Simulation summary

We ran PBEsol on In2AgPdBa (space group I4mm) (remark: doubtful) and found that its c-axis length is 11.87 angstrom. When vacancy-ordered double perovskite Rb2SnCl6 (space group Fm-3m) is calculated with HSE06@PBE, the calculated band gap is 3.83 eV. In the lab, it shows an optical gap of 4.42 eV (powder, diffuse reflectance). We ran PBE0@PBE on Se (space group R-3) and found that its calculated band gap is 2.72 eV. When Se (R-3) is measured, the band gap is 1.9 eV (rhombohedral (Se6 rings)). We ran revPBE on Al3P2As (space group P3m1) and found that its electron effective mass m* is 0.33 m₀.